| crystal | space group | functional | resistivity ρ at 300 K [uOhm cm] | measured |
|---|---|---|---|---|
| MgIr4Al3 | P4/mmm, No. 123 | r2SCAN | 1.6 | - |
| YNi2Si2 | I4/mmm, No. 139 | PBEsol | 16.3 | - |
| LaPd2Si2 | I4/mmm, No. 139 | PBEsol | 18.7 | - |
| HoMgSn | I4/mmm, No. 139 | r2SCAN | 24.4 | - |
| Hf2CAs | P63/mmc, No. 194 | PBEsol | 38.4 | - |
| CaAg5P | P4/nmm | r2SCAN | 9.8 | - |
| PdRhO2 | R-3m | PBEsol | 10.4 | resistivity = 10 μΩ cm (in the basal plane, 300 K, ion-beam-patterned bar) |
| Zr3Bi | Pm-3n, No. 223 | PBEsol | 109.2 | - |